How well do first-principles methods describe GdCrO3 (Pnma)?

### Band gap
| source | value | notes |
|---|---|---|
| GGA-PBE | 1.45 eV | calculated |
| HSE | 4.41 eV | calculated |
| r²SCAN | 2.49 eV | calculated |
| r2SCAN+U | 2.95 eV | calculated |
| r2SCAN+U+rVV10 | 2.96 eV | calculated |
| BEEF-vdW | 1.56 eV | calculated |
| PBE+U | 2.09 eV | calculated |
| expt. | 3.21 eV | optical gap, from a Tauc plot for a direct gap, at an unstated temperature, by diffuse reflectance, on a powder |

### Density
| source | value | notes |
|---|---|---|
| r2SCAN+U | 7.63 g/cm³ | calculated |
| r2SCAN+U+rVV10 | 7.7 g/cm³ | calculated |
| GGA-PBE | 7.55 g/cm³ | calculated |
| r²SCAN | 7.67 g/cm³ | calculated |
| BEEF-vdW | 7.4 g/cm³ | calculated |
| PBE+U | 7.41 g/cm³ | calculated |
| expt. | 7.662 g/cm³ | perovskite, from unit-cell volume |

### Curie-Weiss temperature
| source | value | notes |
|---|---|---|
| r²SCAN | -79 K | calculated |
| expt. | -20 K | magnetic susceptibility |

### Volume
| source | value | notes |
|---|---|---|
| BEEF-vdW | 11.54 Å³/atom | calculated |
| GGA-PBE | 11.32 Å³/atom | calculated |
| r2SCAN+U+rVV10 | 11.09 Å³/atom | calculated |
| r²SCAN | 11.15 Å³/atom | calculated |
| r2SCAN+U | 11.19 Å³/atom | calculated |
| PBE+U | 11.53 Å³/atom | calculated |
| expt. | 11.13 Å³/atom | diffraction |

### Static dielectric constant
| source | value | notes |
|---|---|---|
| r2SCAN+U and HSE06 | 17 | calculated |
| expt. | 27.1 | polycrystal, impedance spectroscopy |